r2SCAN predicts that YRhSi2 (Cmcm) has a volume of 17.7 Å³/atom.
r²SCAN+rVV10 predicts that orthorhombic Cd₂Ba (No. 74) has a volume of 31.0 Å³/atom.
r2SCAN gives ThZn2Al2 (I4/mmm) a volume of 18.9 Å³/atom.
HSE06 predicts that orthorhombic AuCuS (No. 63) has a volume of 21.9 Å³/atom.
r2SCAN gives monoclinic silver tantalate (AgTaO₃) (No. 15) a volume of 14.5 Å³/atom. Experiment gives AgTaO3 (R3c) a volume of 12.10 Å³/atom (diffraction).
r2SCAN gives tetragonal GaCu₂BSe₄ (No. 82) a volume of 19.3 Å³/atom.
HSE06 predicts that hexagonal AgCs₃O (No. 194) has a volume of 44.1 Å³/atom.
r2SCAN gives orthorhombic Pt₂PdB (No. 63) (no spin) a volume of 13.2 Å³/atom.
r2SCAN gives monoclinic CaOHF (No. 11) a volume of 11.3 Å³/atom.
r2SCAN gives SrAlGe (P-6m2) a volume of 25.5 Å³/atom.
r2SCAN gives tetragonal Ir₂TiLi (No. 139) a volume of 13.5 Å³/atom.
r²SCAN+rVV10 gives orthorhombic PdK₆Te₂ (No. 71) a volume of 42.4 Å³/atom.
r²SCAN+D4 predicts that monoclinic Lu₂CN₂Cl₄ (No. 12) has a volume of 25.9 Å³/atom.
PBEsol gives K2LiS (P4/nmm) a volume of 31.8 Å³/atom.
r2SCAN predicts that cubic PdMgLiGe (No. 216) has a volume of 15.0 Å³/atom.
r2SCAN predicts that cubic Ga₂AuLi (No. 225) has a volume of 15.7 Å³/atom.
r2SCAN gives Y2Ag2In (I4/mmm) a volume of 23.2 Å³/atom.
r2SCAN predicts that Mn3GaH (P4mm) has a volume of 11.2 Å³/atom.
PBE predicts that orthorhombic AuPd₂CsTe₄ (No. 65) has a volume of 39.6 Å³/atom.
r²SCAN+rVV10 predicts that hexagonal BaHSBr (No. 186) has a volume of 28.9 Å³/atom.
r²SCAN+rVV10 predicts that triclinic TlNa₂As₅S₉ (No. 1) has a volume of 24.4 Å³/atom.
r²SCAN+rVV10 predicts that cubic chromium thiochloride (CrSCl) (No. 216) has a volume of 20.0 Å³/atom.
r2SCAN predicts that AcThPTe (R3m) has a volume of 31.2 Å³/atom.
PBE gives rhombohedral sodium hydroselenide (NaHSe) (No. 160) a volume of 20.1 Å³/atom.